TaNiP2 (Pnma), r2SCAN structure, axes b < a < c; HSE06 + Boltzmann transport with a constant mean free path (remark: the same calculation in r2SCAN missed its lab check); Hall carrier density at 295 K from the absolute value of the average Hall coefficient: 1.04 ×10²² cm⁻³; Hall mobility per nm of mean free path at 295 K: 2.37 cm² V⁻¹ s⁻¹
polar orthorhombic (Pca21) ZrO₂ with Gd on 6.25% of the cation sites and compensating vacancies on 1.56% of the O sites, film orientation (001), biaxial strain +2%, one Zr₃₀Gd₂O₆₃ SQS, switching path: uniform, polar ↔ spacer layer swap; DFT-r2SCAN (remark: not checked against measurements); ΔEsw (switching barrier): 9.8 meV per formula unit; end-point energy difference of the switching path (final minus initial) at fixed dopant arrangement: -3.6 meV per formula unit; half of the polarisation reversal 2P_s along the c-axis: 38.1 μC/cm²
model native oxide of Mo: a-MoO₃, 4.1 OH nm⁻², bis(dimethylamino)dimethylsilane adsorbed, in-plane cell area 1.46 nm²; r2SCAN+rVV10 (remark: an electron probably moves on adsorption; one patch of a glass that a learned potential made; the adsorbed molecule is an ion); d(Si_ads–O_surf), shortest: 3.12 Å; maximum adsorption-induced Si–N bond stretching in the molecule: 3 %; Q_Bader(adsorbate): 0.70 e
SiO₂ (amorphous, Si:OH = 6:1, model formula Si₃₆O₇₅H₆), reaction Si-OH + HCl → Si-Cl + H2O of one molecule with one Si-OH bond, for cleavage of one typical Si–O bond of length 1.62 Å, Si center bound to 4 O, departing O bound to 1 H and 1 Si, Si–O–H angle 115°; r2SCAN on r2SCAN+rVV10 geometries (remark: barely checked against measurements; the glass is a bond-switching model; probably about 0.2 eV too low, to judge by coupled cluster on molecules; leaves out any barrier to the bond's final parting); saddle-point energy (isolated molecule + pristine glass taken as zero): 1.23 eV; activation barrier ΔE‡ referenced to the molecule's most stable precursor state at the bond: 1.13 eV
amorphous HfO2 with 6.7 F per nm², C atom (in C2H3O2; bonded to 3 H and C) of reacted acetic acid (split into C2H3O2 (on Hf) and H (on O)), coverage 0.84 per nm²; PBEsol ΔSCF on r2SCAN+rVV10 geometries (remark: its lab check passed, but had no case like this; one small patch, and a learned potential made the glass; the surface is metastable, as it has a lower form; other products may be lower); C 1s XPS binding energy referred to the vacuum level of the surface before adsorption and calibrated to a single measured peak: 291.06 eV
a-InGaZnO₄ (cooling rate 270 K/ps), O atom (neighbours Ga at 1.84 Å (which has 4 O), Ga at 1.90 Å (5 O), In at 2.13 Å (4 O); 3.03 Å from the defect) at interstitial H (charge -1; as H on metal; nearest metals In at 1.7 Å, Zn at 3.0 Å, Ga at 3.2 Å, Zn at 3.4 Å and Zn at 3.5 Å); DFT-r2SCAN (remark: not checked against measurements; a learned potential made the glass; usually not the lowest form at this charge; without the cell's charged background, about 0.2 eV higher per unit of positive charge; with the core hole its sign may differ); initial-state O 1s core-level shift (CLS) from the mean O binding energy in the defect-free film: -0.58 eV; defect-induced initial-state shift in the O 1s binding energy of the same atom: -0.54 eV
gas-phase dissociative electron attachment e⁻ + Zr(MeCp)(OMe) → Zr(OMe)⁻ + MeCp; r2SCAN-D4//ωB97X-D3(BJ) (remark: not checked against measurements); Eth (thermochemical, 0 K): 3.96 eV
In-Zn-O in the amorphous phase (In:Zn at. ratio 1:3), Zn atom (bonded to 4 O at 1.92 to 2.04 Å), defect-free, melt-quenched sample 2; HSE06 on r2SCAN geometries (remark: such values missed their lab check; a learned potential made the glass); ⁶⁷Zn quadrupole coupling constant (C_Q): -20.7 MHz
beta-Si₃N₄ (P6₃/m, #176), Ti at an interstitial site (Tiᵢ), using elemental reference phases for the atomic chemical potentials; rev-vdW-DF2 with HSE06 band edges (remark: a lower state may be missing; not checked against measurements); energy of defect formation with the Fermi level at the gap centre: 2.84 eV; thermodynamically stable charge state at EF = E_VBM + Eg/2: 1 e
Rh (Fm-3m); RPBE; volume: 14.3 A^3/atom; vs measured: volume 13.75 Å³/atom (diffraction)
Al monomer on Pt(111), without surface reaction; r2SCAN+rVV10 (remark: this method missed its lab check; the program warned about an electronic state); adatom adsorption energy vs. free atom, sign chosen so that positive means bound: 5.28 eV
non-crystalline RuO₂ skin on Ru(0001) carrying 3.8 OH groups per nm² (native oxide of ruthenium, modelled), reaction [C4H12NSi]* + Ru(tmm)(CO)3 → [C4H12NSi]Ru(tmm)(CO)2* + CO (Ru(tmm)(CO)3 = tricarbonyl(trimethylenemethane)ruthenium) at a full inhibitor layer of bis(dimethylamino)dimethylsilane (bound by SiMe2(NMe2)2 + H* → SiC4H12N* + C2H7N; 1.9 per nm²), less one molecule per cell,, in-plane cell area 1.57 nm²; optB88-vdW//r2SCAN+rVV10 (remark: not checked against measurements; an unconfirmed saddle; its electronic state is in doubt; one patch of a glass that a learned potential made); transition-state level, with the zero of energy at the separated reactants: 1.01 eV; activation barrier relative to the adsorbed state: 2.01 eV